Computed values

compound  space group  case  theory  remark  theoretical E_g [eV]  measured
Ba2SnO4  Pnma  -  PBE0@PBE  -  5.27  -
CsScHf2O6  Amm2  -  HSEsol  -  5.09  -
Ge2BiSbSe5  R3m  -  hybrid DFT (HSE06)  doubtful: the step to a band edge, which was taken from another method's bands, may not hold here  0.18  -
BaMgC2O6  R-3c  at 16 GPa  DFT-PBEsol  -  4.09  -
SnGeO2  Cmc21  -  DFT (LDA)  -  1.43  -
SnCdO2  P4mm  at 4.5 GPa  HSE06@PBE  -  0.70  -
Ag5SbS4  Cmc21  -  DFT (LDA)  -  0.55  band gap = 1.6 eV (stephanite)
KAg2PS4  I-42m  at 4 GPa  HSE06@PBE  -  2.18  KAg2PS4 (I-42m) at ambient pressure: optical gap = 2.92 eV (at an unstated temperature, from a Tauc plot)
ScCu2GaO4  P-3m1  -  hybrid DFT (HSE06)  -  2.52  -
ordered Sn0.5Si0.5O2  Pmma  at 3 GPa  GLLB-SC  -  5.50  -
GeSb2Te4  -  2D form  hybrid DFT (HSE06)  -  1.09  -
HfSnO4  P-4m2  -  DFT-PBE  -  1.76  -
MgCd2HgTe4  Cm  +2.4% uniaxial strain along [001], other dimensions held  HSE06+D3(BJ)  -  1.41  -
BeGeS3  R3m  -2.4% biaxial strain in the (0001) plane, other dimensions held  DFT (LDA)  -  0.28  -
Ge2SbScTe5  P3m1  -  hybrid DFT (HSE06)  -  0.64  -
WMo2N3  P-3m1  -  DFT-PBE  -  0.00  -
SnGe3Si2N8  Imm2  +2% biaxial strain in the (001) plane, other dimensions held  HSE06@PBE  -  3.00  -
rutile NiF2  P42/mnm  -1.2% biaxial strain in the (001) plane  PBE+U  -  5.43  unstrained NiF2 (P42/mnm): band gap = 9.0 eV
BaZnCd2O4  P4/mmm  -  revPBE  -  0.00  -
Si  C2/m  -  GW (G₀W₀@PBE)  -  0.70  Si (cubic, Fd-3m): band gap = 1.11 eV
Mg2CdZnO4  P3m1  P3m1 order with 20% unlike pairs  HSE06@PBE  -  2.10  -
SbTaCl8  Cmmm  at 1 GPa  HSE06@PBE  -  1.97  -
cubic antiperovskite Ca3SbN  -  -  GW (G₀W₀@PBE)  -  0.83  -
LuSbN2F2  P-4m2  -  PBE0@PBE  -  2.23  -